Computed values

r2SCAN meta-GGA predicts that a neutral sulfur vacancy (VS) in tavorite-type FFeLiO4S (32-atom cell) (remark: doubtful) has a calculated widest gap near the Fermi level of 0.675 eV and a calculated gap between filled and empty levels of 0.675 eV. HSE06 hybrid DFT predicts that the strontium yttrium silver selenide SrYAgSe3 (space group No. 11) has a calculated widest gap near the Fermi level of 1.740 eV and a calculated gap between filled and empty levels of 1.740 eV. Experimentally, MgCr2O4 (Fd-3m) has an optical gap of 1.95 eV (nanostructure, diffuse reflectance). r²SCAN+rVV10 predicts that CaTi2O4-type magnesium chromite (remark: not the ground state) has a calculated widest gap near the Fermi level of 1.462 eV and a calculated gap between filled and empty levels of 1.462 eV. HSE06 hybrid DFT gives aluminum replacing zinc (AlZn) in GeO6Sn2Zn (space group No. 146) (1 in 4) (remark: doubtful: the cells may differ in a second way, such as a distortion that only some of them made, so their differences needn't come from the stated change) a calculated widest gap near the Fermi level of 1.463 eV. B3LYP predicts that silver replacing calcium (AgCa) in calcium sulfate (CaSO4) (space group No. 88) (1 in 8) has a calculated widest gap near the Fermi level of 5.552 eV, a calculated gap between filled and empty levels of 0.852 eV, a net spin moment of the cell of 1 μB and a largest spin moment on one atom of 0.455 μB. r²SCAN+D3(BJ) predicts that neutral interstitial indium (In_i) in GaInSSe (space group No. 12) (24-atom cell) has a calculated widest gap near the Fermi level of 0.659 eV and a calculated gap between filled and empty levels of 0.000 eV. r²SCAN+rVV10 gives BRbS3 (space group No. 14) a calculated widest gap near the Fermi level of 2.666 eV and a calculated gap between filled and empty levels of 2.666 eV. DFT (PBEsol) gives neutral arsenic on the tellurium site (AsTe) (6-fold site) in a sheet of arsenic tritelluride (As2Te3) (35-atom cell) a calculated widest gap near the Fermi level of 0.566 eV and a calculated gap between filled and empty levels of 0.000 eV. HSE06 hybrid DFT predicts that a neutral iodine vacancy (VI) in a sheet of copper iodide (CuI) (36-atom cell) has a calculated widest gap near the Fermi level of 1.501 eV, a calculated gap between filled and empty levels of 0.764 eV, a net spin moment of the cell of 1 μB and a largest spin moment on one atom of 0.153 μB. As measured, undoped Gd2SiO5 (monoclinic, P21/c) has a band gap of 5.95 eV (single crystal). HSE06 hybrid DFT gives samarium replacing gadolinium (SmGd) (9-fold site) in gadolinium oxyorthosilicate (Gd2SiO5) (space group No. 14) (1 in 8) (remark: doubtful) a calculated widest gap near the Fermi level of 4.130 eV. Measurements on undoped HfS2 (P-3m1) find a band gap of 1.96 eV (indirect). HSE06 hybrid DFT predicts that Fe substituting for Hf in 1T-HfS2 (space group P-3m1) (1 in 9) (remark: doubtful) has a calculated widest gap near the Fermi level of 0.452 eV. r2SCAN meta-GGA predicts that lead replacing phosphorus (PbP) in sodium indium phosphide NaInP (space group No. 12) (1 in 12) has a calculated widest gap near the Fermi level of 0.464 eV and a calculated gap between filled and empty levels of 0.000 eV. HSE06 hybrid DFT gives lead replacing copper (PbCu) in barium yttrium copper sulfide BaYCuS3 (space group No. 63) (1 in 6) a calculated widest gap near the Fermi level of 1.697 eV and a calculated gap between filled and empty levels of 0.000 eV. HISS gives MnPt3O6 (space group Cmmm) (remark: not the ground state) a calculated widest gap near the Fermi level of 1.749 eV, a calculated gap between filled and empty levels of 1.749 eV and a largest spin moment on one atom of 4.507 μB. In the lab, BaTiO3 (P4mm) shows a band gap of 3.3 eV (n-type). DFT (PBEsol) gives sulfur replacing oxygen (SO) (site 3 of 5) in BTO (BaTiO3) (space group No. 20) (1 in 18) a calculated widest gap near the Fermi level of 0.982 eV and a calculated gap between filled and empty levels of 0.982 eV. Experiment gives undoped Ba3OSi (orthorhombic inverse perovskite, Pnma) a band gap of 0.62 eV (ceramic, 300 K, diffuse reflectance). HSE06 hybrid DFT gives a neutral silicon vacancy (VSi) in Ba3OSi (space group No. 74) (30-atom cell) a calculated widest gap near the Fermi level of 0.285 eV and a calculated gap between filled and empty levels of 0.000 eV. LC-ωPBE gives a neutral magnesium vacancy (VMg) in lithium magnesium iron oxide LiMgFeO3 (space group No. 5) (36-atom cell) a calculated widest gap near the Fermi level of 6.566 eV, a calculated gap between filled and empty levels of 6.566 eV, a net spin moment of the cell of 2 μB and a largest spin moment on one atom of 4.162 μB. optPBE-vdW gives PbFCl-type calcium hydride chloride a calculated widest gap near the Fermi level of 3.981 eV and a calculated gap between filled and empty levels of 3.981 eV. HSE06 hybrid DFT gives Ag2Br6Hg7P8 (space group No. 12) a calculated widest gap near the Fermi level of 1.598 eV and a calculated gap between filled and empty levels of 1.598 eV. HSE06 hybrid DFT gives the magnesium manganese oxide MgMnO2 (space group No. 11) a calculated widest gap near the Fermi level of 3.822 eV, a calculated gap between filled and empty levels of 3.822 eV and a largest spin moment on one atom of 4.520 μB. SCAN predicts that the indium gallium phosphide InGa5P6 (space group No. 146) has a calculated widest gap near the Fermi level of 1.601 eV and a calculated gap between filled and empty levels of 1.601 eV. PBEsol0 predicts that Cd2S2SeZn (space group No. 8) has a calculated widest gap near the Fermi level of 2.409 eV and a calculated gap between filled and empty levels of 2.409 eV. Measurements on undoped SiO2 (phase not stated) find a band gap of 9.0 eV (300 K). HISS gives ytterbium replacing silicon (YbSi) (site 1 of 2) in keatite (silica) (1 in 12) (remark: doubtful) a calculated widest gap near the Fermi level of 5.090 eV. When Ga0.8Al0.2N (alloy, wurtzite, P63mc) is measured, the band gap is 3.88 eV (film, 295 K, optical transmission). HSE06 hybrid DFT predicts that arsenic replacing nitrogen (AsN) (next to 4 Ga) in ordered Ga0.8Al0.2N (space group No. 44) (1 in 25) has a calculated widest gap near the Fermi level of 2.708 eV and a calculated gap between filled and empty levels of 2.708 eV.